cubic Pb₂ZrTiO₆ [No. 225]
functional: GW (G0W0@PBEsol)
remark: doubtful: the step to a band edge, which was taken from another method's bands, may not hold here
computed electronic band gap: 2.7 eV

orthorhombic InBiGaAlSb₄ [No. 40]
functional: PET-OMAD-S (machine-learned potential)
E_f: 0.0 eV atom⁻¹

rhombohedral TaGe₂Sb [No. 160], +3% biaxial strain in the (0001) plane, other dimensions held
functional: PBE
DOS within ~0.2 eV of EF: 0.607 states/eV per atom
mean Fermi velocity ⟨vF⟩: 3.272 10⁵ m/s
strain energy: 14.47 meV per atom
average in-plane stress (σxx + σyy)/2 (tensile > 0): 3.297 GPa

AuGaS2 [P-6m2], on the lattice of AuGaSe2
functional: PBE+D3(BJ)
DOS within ~0.4 eV of EF: 0.609 states/eV per atom

tetragonal In₅AlP₆ [No. 115]
functional: PET-OMAD-S (machine-learned potential)
remark: without LO-TO splitting
highest Γ-point phonon frequency: 407 1/cm

rhombohedral YAl₃O₆ [No. 146]
functional: PBE
remark: doubtful
hole effective mass (harmonic mean over directions): 1.060 m₀

Ge-I
functional: LDA
remark: without LO-TO splitting
highest Γ-point phonon frequency: 294 1/cm
experiment: highest zone-centre phonon = 300.7 cm⁻¹ (diamond, single crystal, 298 K, Raman scattering)

orthorhombic ordered In₀.₅Ga₀.₅Te [No. 23]
functional: PBE0
remark: doubtful: the step to a band edge, which was taken from another method's bands, may not hold here
computed lowest direct bandgap: 1.194 eV

trigonal ordered GaTe₀.₂₅Se₀.₇₅ [No. 164], P-3m1 order with 17% unlike pairs
functional: PET-OMAD-S+D3(BJ) (machine-learned potential)
bulk modulus B: 38 GPa

WSe2 [P63/mmc], on the lattice of WS2
functional: r²SCAN+rVV10
mean NN distance: 2.497 angstrom
average of the 3 shortest interatomic distances from the Se site: 2.497 angstrom

galena (PbS) [Fm-3m], +1.6% uniaxial strain along [001]
functional: PW91
hole effective mass (harmonic mean over directions): 0.143 m₀
experiment: unstrained PbS (Fm-3m): hole mass = 0.1 m_e (approximate)

rhombohedral SnSi₄C₃Ge₂ [No. 160], at 6 GPa
functional: WC
DOS within ~0.2 eV of EF: 0.131 states/eV per atom

rhombohedral CdMg₄S₃Se₂ [No. 160]
functional: r2SCAN
hole effective mass (harmonic mean over directions): 0.667 m₀

D022 TaAl₃ [No. 139], +1% uniaxial strain along [001]
functional: PBE
average volume per atom: 16 A^3/atom
experiment: unstrained TaAl3 (I4/mmm): volume = 15.75 Å³/atom (293 K, diffraction)

hexagonal VB₂ [No. 191], on the lattice of TaB2
functional: PBE
Debye temperature from elastic constants: 879.7 K
experiment: unstrained VB2 (P6/mmm): Debye temperature = 880 K

sidorenkite (Na₃MnCPO₇), +2% uniaxial strain along [001]
functional: PBE0
total magnetic moment per atom: 0.4 μB per atom

L12 Cu3Pd [Pm-3m]
functional: PBEsol
Poisson's ratio (Hill): 0.351
polycrystalline P-wave velocity: 5.014 km s⁻¹
transverse elastic wave velocity in the polycrystal: 2.404 km s⁻¹
Debye temperature from elastic constants: 349.3 K
experiment: Cu3Pd (Fm-3m): Debye temperature = 323 K (calorimetric, disordered)

monoclinic Sc₈P₃I₃ [No. 12], -1% uniaxial strain along [001]
functional: SevenNet-0 (machine-learned potential)
average volume per atom: 24 A^3/atom

bcc K
functional: AM05
DOS within ~0.2 eV of EF: 0.755 states/eV per atom
mean Fermi velocity ⟨vF⟩: 8.121 10⁵ m/s

rhombohedral ZnCdW₂O₆ [No. 155]
functional: RPBE
DOS within ~0.2 eV of EF: 0.397 states/eV per atom

monoclinic Ta₂NbCN₂ [No. 8]
functional: LDA
DOS within ~0.4 eV of EF: 0.241 states/eV per atom

GaAlSb2 [R3m], at 0.5 GPa
functional: GW (G0W0@PBE)
computed lowest direct bandgap: 0.732 eV

WS₂, free-standing 2D crystal, +1.5% uniaxial strain in its plane, at right angles to a shortest lattice vector
functional: GFN1-xTB (tight binding)
strain energy: 3.013 meV per atom
in-plane uniaxial stress (+ tensile, − compressive): 2.005 N/m

trigonal InScNP [No. 156]
functional: PBEsol
hole effective mass (harmonic mean over directions): 0.309 m₀